At the PBE+D3(BJ) level, Hf3TiSSe7 (space group Cm) (remark: doubtful: the gap is so narrow that the bands may be crossed or inverted) shows a computed band gap of 0.03 eV.

According to PET-MAD-S 1.6 (machine-learned potential), Ba2LaNbO6 (space group C2/m) has a volume of 16.2 Å³ per atom. As measured, it has a volume of 15.61 Å³/atom (300 K, diffraction).

At the r²SCAN level, Li7Sn2 (space group Cmmm) shows an energy of formation of -0.41 eV per atom. In experiments on it, the formation enthalpy is -366 kJ/mol (taking Li₁₃Sn₅'s enthalpy from a CALPHAD assessment, at 298 K, from hydrogen sorption equilibria).

At the r²SCAN level, Si4Ge2CSn (space group Pm) shows a computed band gap of 0.00 eV.